Q: What does HSE06 hybrid DFT give for a tin-for-phosphorus substitution in KZnP (P6$_{3}$/mmc) (1-in-8 replacement) (remark: doubtful)?
A: The calculated largest energy gap near the Fermi level is 0.663 eV, the total magnetization of the cell is 0.000 Bohr magnetons and the maximum atom-resolved spin moment is 0.000 Bohr magnetons.

Q: What does evGW0@r²SCAN give for a neutral fluorine vacancy in CsClF$_{2}$ (Pnnm) (32-site supercell) (remark: doubtful)?
A: The calculated largest energy gap near the Fermi level is 6.413 eV.

Task: estimate the rVV10 result for a bromine-for-sulfur substitution (2-fold site) in PdGeS$_{2}$Se (C2/m) (1-in-12 replacement).
Answer: calculated largest energy gap near the Fermi level 0.714 eV and calculated HOMO-LUMO gap 0.000 eV

Q: What does HSE06 hybrid DFT give for a cadmium-for-silver substitution (site 2 of 2) in PtAgO$_{2}$ (P2/m) (1-in-6 replacement)?
A: The calculated largest energy gap near the Fermi level is 1.412 eV and the calculated HOMO-LUMO gap is 0.000 eV.

Task: estimate the r2SCAN meta-GGA result for Gd$_{3}$InO$_{6}$ (Cmc2$_{1}$).
Answer: calculated largest energy gap near the Fermi level 2.744 eV and calculated HOMO-LUMO gap 2.744 eV

Task: estimate the HSE06 hybrid DFT result for a neutral oxygen vacancy (site 3 of 4) in Gd$_{2}$ZnO$_{4}$ (C2/m) (28-site supercell).
Answer: calculated largest energy gap near the Fermi level 3.254 eV, calculated HOMO-LUMO gap 3.254 eV, total magnetization of the cell 56 Bohr magnetons and maximum atom-resolved spin moment 6.929 Bohr magnetons

Task: estimate the GW (G0W0 from r²SCAN) result for InGa5Al2N8 (C222).
Answer: calculated largest energy gap near the Fermi level 3.164 eV and calculated HOMO-LUMO gap 3.164 eV

Task: estimate the DD-RSH-CAM+SOC result for a neutral oxygen vacancy (site 2 of 6) in BaLaZnNbO$_{6}$ (P1) (40-site supercell).
Answer: calculated largest energy gap near the Fermi level 3.233 eV and calculated HOMO-LUMO gap 3.233 eV

Q: What does DFT-LDA give for Mg$_{3}$Cd$_{2}$ZnS$_{6}$ (P3m1)?
A: The calculated largest energy gap near the Fermi level is 1.520 eV and the calculated HOMO-LUMO gap is 1.520 eV.

Q: What does DFT-LDA give for Rb$_{2}$KTlBr$_{4}$ (P2/m)?
A: The calculated largest energy gap near the Fermi level is 3.469 eV and the calculated HOMO-LUMO gap is 3.469 eV.

Q: What does r²SCAN+rVV10 give for the neutral palladium self-interstitial in potassium hexafluoropalladate(IV) (P-3m1) (27-site supercell)?
A: The calculated largest energy gap near the Fermi level is 0.906 eV and the calculated HOMO-LUMO gap is 0.649 eV.

Q: What does DD-PBE0 give for neutral interstitial hydrogen in Li$_{2}$MnTeO$_{6}$ (C2) (30-site supercell)?
A: The calculated largest energy gap near the Fermi level is 3.278 eV, the calculated HOMO-LUMO gap is 3.278 eV, the total magnetization of the cell is 10 Bohr magnetons and the maximum atom-resolved spin moment is 3.426 Bohr magnetons.

Task: estimate the HSE06 hybrid DFT result for an arsenic-for-selenium substitution in AgIn$_{5}$S$_{4}$Se$_{4}$ (P-42m) (1-in-8 replacement) (remark: doubtful: a missing or small moment may come from starting with too little spin, or none).
Answer: calculated largest energy gap near the Fermi level 0.454 eV, calculated HOMO-LUMO gap 0.000 eV, total magnetization of the cell 0.000 Bohr magnetons and maximum atom-resolved spin moment 0.000 Bohr magnetons

Task: estimate the r²SCAN+D3(BJ) result for In3Ga2AlSb6 (P2).
Answer: calculated largest energy gap near the Fermi level 0.403 eV and calculated HOMO-LUMO gap 0.403 eV

Task: estimate the HISS result for a bismuth-for-mercury substitution in AgCuHgSiSe$_{4}$ (I-4) (1-in-4 replacement).
Answer: calculated largest energy gap near the Fermi level 0.544 eV and calculated HOMO-LUMO gap 0.000 eV

Q: What does DD-r²SCANH give for a neutral Y vacancy in Mg2YBiO6 (R3) (40-atom cell) (remark: doubtful)?
A: The calculated largest energy gap near the Fermi level is 3.395 eV.

Q: What does PBE0 give for Mg$_{2}$InCr$_{3}$S$_{8}$ (R-3m) (remark: not the ground state)?
A: The calculated largest energy gap near the Fermi level is 2.946 eV, the calculated HOMO-LUMO gap is 2.946 eV and the maximum atom-resolved spin moment is 2.987 Bohr magnetons.

Q: What does mBJ give for M'-type lutetium tantalate?
A: The calculated largest energy gap near the Fermi level is 5.362 eV and the calculated HOMO-LUMO gap is 5.362 eV.

Task: estimate the HISS result for ZnInF5 (C2/c).
Answer: calculated largest energy gap near the Fermi level 6.791 eV and calculated HOMO-LUMO gap 6.791 eV

Task: estimate the WC result for delafossite ScCuO$_{2}$ (R-3m).
Answer: calculated largest energy gap near the Fermi level 2.279 eV and calculated HOMO-LUMO gap 2.279 eV
When it is measured, the optical gap is 3.88 eV (3-layer polytype, powder, UV-vis absorption spectra).

Q: What does DFT (PBEsol) give for a cobalt-for-indium substitution in epsilon-indium sulfide (1-in-12 replacement)?
A: The calculated largest energy gap near the Fermi level is 0.512 eV and the calculated HOMO-LUMO gap is 0.512 eV.
In experiments on undoped In2S3 (I41/amd), the band gap is 2.12 eV (powder, optical characterisation).

Q: What does HSE06 hybrid DFT give for a neutral chlorine vacancy (site 1 of 2) in Fr$_{2}$AsCl$_{5}$ (I4mm) (32-site supercell)?
A: The calculated largest energy gap near the Fermi level is 2.442 eV, the calculated HOMO-LUMO gap is 2.442 eV, the total magnetization of the cell is 1 Bohr magnetons and the maximum atom-resolved spin moment is 0.422 Bohr magnetons.

Q: What does r²SCAN+D4 give for the neutral nitrogen self-interstitial in KH$_{2}$N (P2$_{1}$2$_{1}$2) (32-site supercell)?
A: The calculated largest energy gap near the Fermi level is 1.793 eV and the calculated HOMO-LUMO gap is 1.793 eV.

Task: estimate the TASK result for a carbon-for-nitrogen substitution (site 6 of 8) in Ga$_{2}$AlB$_{5}$N$_{8}$ (R3m) (3.12% C-doped).
Answer: calculated largest energy gap near the Fermi level 1.855 eV and calculated HOMO-LUMO gap 0.000 eV